Calculated properties

Within GW (G0W0@r2SCAN), the lutetium tantalum oxide Lu$_{3}$TaO$_{7}$ (C222$_{1}$) is found to have a computed energy band gap of 5.62 eV.
Within HSE06, the cobalt manganese oxide CoMn$_{5}$O$_{12}$ (C2/m) is found to have a computed energy band gap of 2.72 eV.
Ba5Si2N6 (C2/c) was studied in HSE06, where its computed energy band gap equals 1.99 eV.
Within HSE06, YTiO$_{3}$F (C2/m) is found to have a computed energy band gap of 5.27 eV.
Within r2SCAN, CaMnOS (Pnma) is found to have a computed energy band gap of 2.69 eV.
the lanthanum magnesium oxide La$_{2}$MgO$_{4}$ (Cmce) was studied in HSE06, where its computed energy band gap equals 4.67 eV.
Within r2SCAN, the sodium thallium fluoride Na$_{3}$TlF$_{6}$ (R-3) is found to have a computed energy band gap of 4.29 eV.
Within GW (G0W0@r2SCAN), the gallium sulfide GaS (R-3m) is found to have a computed energy band gap of 2.87 eV. In experiments on GaS (3-layer polytype, R-3m), the band gap is 2.55 eV (film, room-temperature photoluminescence).